First-principles data

Formula & Space group & System & Method & Calculated E_g^dir [eV] & measured \\
\hline
beta-tridymite SiO2 & - & - & GW (G₀W₀@PBE) & 8.502 & SiO2 (P42/mnm): optical gap = 8.75 eV (single crystal, 290 K, optical absorption threshold) \\
Ga2AlAs2Sb & I-4m2 & -0.5% biaxial strain in the (001) plane & HSE06 & 0.976 & - \\